Computed values

| compound | space group | system | measured | functional | remark | result |
|---|---|---|---|---|---|---|
| C₂HfMg₂V₃ | P3m1 | - | - | r²SCAN | - | mass density 5.766 g/cm3; ⟨d_NN⟩ 2.296 Å; lattice parameter a 3.060 Å; unit cell dimension c 14.34 Å; mean distance between the magnesium site and the 12 closest atoms 3.061 Å |
| C₁₆H₃₀Si₂ | P1̄ | at a pressure of 0.5 GPa | - | HSE06+D3(BJ) | - | theoretical energy band gap 4.89 eV |
| CdCsP₂Sb | C2/m | - | - | PET-MAD-S 1.6 (machine-learned potential) | - | G_H 14.14 GPa; Hill-averaged Young's modulus 36.22 GPa; Poisson's ratio from the Hill-averaged bulk and shear moduli 0.281; longitudinal sound velocity v_l (polycrystalline) 3.167 km s⁻¹; polycrystalline transverse sound velocity 1.747 km s⁻¹; θ_D^el 185.0 K |
| AlGaN₄Sc₂ | Cm | - | - | HSEsol | - | theoretical energy band gap 2.09 eV |
| defect chalcopyrite Ga₂HgSe₄ | - | uniaxial [001] strain of +2% | - | LDA | - | effective mass of electrons 0.10 mₑ |
| Pd₃S₈Ta₂ | P3̄m1 | - | - | HSE06+D3(BJ) | - | formation energy -0.75 eV/atom |
| HfO₂ | Pbcn | uniaxial [001] strain of -0.75% | unstrained HfO2 (P21/c): volume = 11.53 Å³/atom (diffraction) | GGA-PBEsol | - | volume per atom 12.1 Å³ per atom |
| CoGeSn₂Sr | I4mm | - | - | PET-OMat-S (machine-learned potential) | - | formation energy -0.38 eV/atom |
| Mn2CoS2O4 | Cm | +1.6% uniaxial strain along [010] | - | rVV10 | - | net spin moment 0.56 μB per atom |
| Co₂Fe₉Pt | P4/mmm | - | - | r²SCAN | - | longitudinal sound velocity v_l (polycrystalline) 5.860 km s⁻¹; polycrystalline transverse sound velocity 3.209 km s⁻¹; θ_D^el 465.2 K |
| NNi₃ | P6₃22 | ε_biax = +2% in the (101̄0) plane | - | HISS | - | volume per atom 9.7 Å³ per atom |
| BiCl₆V | R3̄ | - | - | LAK | - | net spin moment 0.25 μB per atom |
| F₆InSb | R3̄ | ε_biax = -2.25% in the (0001) plane | - | GGA-PBEsol | doubtful | effective mass of electrons 0.68 mₑ |
| Au₂CoCuIn | P3m1 | - | - | GGA-PBEsol | - | theoretical energy band gap 0.00 eV |
| Be₄Se₅TeZn₂ | P3m1 | - | - | PET-OMat-S (machine-learned potential) | - | formation energy -0.66 eV/atom |
| C₆H₁₄Fe₂N₄O₄S₂ | P1̄ | - | - | mTASK | doubtful | orientationally averaged effective hole mass (harmonic average) 6.606 mₑ |
| Ag₂Au₈GaIn | P2/m | - | - | r²SCAN | doubtful: it includes the strain energy of another functional's geometry | ΔE relative to the C2/m configuration -0.947 meV/atom |
| Re₄Ti₅W | P4/mmm | at a pressure of 4 GPa | - | HSE | - | B_0 250 GPa |
| CoFe₃N₄ | Amm2 | - | - | MACE-MPA-0 (machine-learned potential) | - | ΔE relative to the Pc configuration 4.992 meV/atom |
| Co₄NiS₈V | R3m | ε_biax = +1% in the (0001) plane | - | GGA-PBEsol | - | net spin moment 0.06 μB per atom |
| F₆NNiO₂ | Cmmm | - | - | rev-vdW-DF2 | - | spin polarization near E_F -81.15 %; largest local magnetic moment (spin contribution) 0.341 Bohr magnetons |
| AgCo₆Ni | P4/mmm | at a pressure of 3 GPa | - | r²SCAN | - | relative volume change -1.577 % |
| Co₂Fe₂Pd₃ | R3m | - | - | GGA-PBEsol | - | lowest zone-centre optic mode frequency (negative when imaginary) -89.34 cm-1 |
| Cu₅Lu | F4̄3m | - | a = 6.97 Å (powder) | r²SCAN | - | mass density 9.940 g/cm3; ⟨d_NN⟩ 2.569 Å; lattice parameter a 6.905 Å; mean distance between the lutetium site and the 16 closest atoms 2.896 Å |